First-principles data

GLLB-SC run on rhombohedral CsGeCl3 (R3m), (11-20) surface, 3.9 Å film finished: theoretical band gap = 5.48 eV
DFT (LDA) run on NiPS3 (nickel hexathiohypodiphosphate) (C2/m) finished: largest spin moment on one atom = 0.892 μB; vs expt.: ordered moment 1.05 μB (monoclinic layered honeycomb, for Ni, quoted from earlier experiment)
DFT (PBE) run on HP3-silicon(IV) sulfide, (110)-oriented surface, 13.4 Å film finished: electron affinity = 4.31 eV
WC run on NaBi, (110) film, about 12 Å thick ({100} on the underlying cubic axes), with Li for the outermost Na (remark: doubtful) finished: density of states within about 0.2 eV of the Fermi level = 0.611 states/eV per atom